Compound; Space group; Theory; Mn²⁺ emission energy [eV]
magnesium tin sulfide (Mg2SnS4); #91; a hybrid's calculation of manganese's light (HSE06 ΔSCF on r2SCAN+U's structure, scaled to measurement); 2.09